Calculated properties

DFT (PBE) predicts that SnCa9Ge2O3 (P-3m1, trigonal) has a volume of 21.8 Å^3/atom.
r2SCAN meta-GGA predicts that YB2C2 (P4/mbm, tetragonal) has a volume of 10.2 Å^3/atom.
DFT (PBEsol) predicts that InGaPSb (Pmm2) has a volume of 26.9 Å^3/atom.
PET-OMat-S (machine-learned potential) gives Nb3B2 (P4/mbm, tetragonal) a volume of 12.9 Å^3/atom.
GFN1-xTB (tight binding) predicts that zinc-blende Si0.5Ge0.5 has a volume of 23.1 Å^3/atom.
PET-OMAD-S (machine-learned potential) gives ordered Hf0.25Zr0.5Ti0.25O2 (I-4, tetragonal) a volume of 10.8 Å^3/atom.
DFT-LDA gives PbSi3C3Sn (Pm, monoclinic) a volume of 14.8 Å^3/atom.
AM05 predicts that Sn2Ge5C (Pm, monoclinic) has a volume of 23.4 Å^3/atom.
MACE-MPA-0 (machine-learned potential) predicts that VNbHf6N8 (P2/m, monoclinic) has a volume of 11.3 Å^3/atom.
MACE-MPA-0 (machine-learned potential) gives bcc In a volume of 27.5 Å^3/atom. Experimentally, In (I4/mmm) has a volume of 25.49 Å³/atom (diffraction).
revPBE predicts that In2AlP2As (Cm) has a volume of 25.8 Å^3/atom.
DFT (PBEsol) predicts that NiCo2VSi2 (P21/m, monoclinic) has a volume of 11.2 Å^3/atom.
DFT (PBE) gives HfTiSi2O8 (I-4m2) a volume of 10.5 Å^3/atom.
r²SCAN+D4 predicts that CdHgSeTe (R3m) has a volume of 31.9 Å^3/atom.
PET-OMat-S+D3(BJ) (machine-learned potential) predicts that Li4SO (P4/mmm, tetragonal) has a volume of 10.9 Å^3/atom.
DFT (PBE) gives Sr2LaIn (Fm-3m) a volume of 38.3 Å^3/atom.